DFT results

Li2BaP2 [I4/mmm] by revTPSS -> volume per atom 19.8 Å³/atom
Ge₄Sn₂S₄TeSe [Cm] by r2SCAN meta-GGA (remark: doubtful: it relaxed to a cell whose proportions differ from the given one's by over 8%) -> direction-averaged hole mass m_h (harmonic mean) 0.429 m_e, polycrystalline shear modulus in the Voigt-Reuss-Hill approximation 16.83 GPa, VRH Young's modulus 41.92 GPa, highest phonon frequency at q = 0 for the cell used in the calculation 265.6 cm^-1, ΔE_mix vs. P3m1 Ge₂SnS₂Se and P3m1 Ge₂SnS₂Te 0.077 meV per atom, Poisson's ratio (Hill) 0.246
thortveitite-type lutetium pyrosilicate, +3% biaxial strain in the (100) plane, other dimensions held by r²SCAN+D4 -> computed smallest direct gap 5.120 eV; vs measured: unstrained Lu2Si2O7 (C2/m): optical gap = 7.15 eV (10 K, exciton peak in synchrotron VUV luminescence excitation)
BaAlIn3 [I4mm] by r2SCAN meta-GGA (remark: doubtful) -> Drude plasma frequency for light polarized along c 2.493 eV
CaNi₄O₈ [R3̄m], +1.5% biaxial strain in the (0001) plane by r²SCAN+SOC -> highest spin moment of any atom 1.654 μ_B, maximum absolute site-resolved orbital moment m_orb 0.079 μ_B
ordered InP₀.₅Sb₀.₅ [R3m] by PET-MAD-S 1.6 (machine-learned potential) -> min. optical phonon freq. at Γ (imag. as negative) 30.37 cm^-1
SrAu₂AgZn₂ [P3̄m1] by DFT (PBEsol) -> N(E) within ~0.2 eV of E_F 0.345 states/eV per atom, polycrystalline shear modulus in the Voigt-Reuss-Hill approximation 27.95 GPa, VRH Young's modulus 74.25 GPa, elastic constant C11 138.1 GPa, elastic constant C12 79.13 GPa, elastic constant C13 47.24 GPa
TaNb₂N [C2/m] by DFT (PBEsol) -> computed band gap 0.00 eV
Ba₂AlNbO₆ (barium aluminum niobate) [P4/mmm] by DFT (PBEsol) -> volume per atom 12.7 Å³/atom
ordered Mg₀.₆Zn₀.₂Cd₀.₂ [Cm] by r2SCAN meta-GGA -> volume per atom 20.8 Å³/atom
TlTaF₆ [R3̄m] by DFT (PBEsol) -> min. optical phonon freq. at Γ (imag. as negative) -28.80 cm^-1
YCuOSe [P4/nmm], at 5 GPa by DFT-LDA -> computed band gap 1.37 eV; vs measured: YCuOSe (P4/nmm) at ambient pressure: optical gap = 2.58 eV (polycrystal, bulk)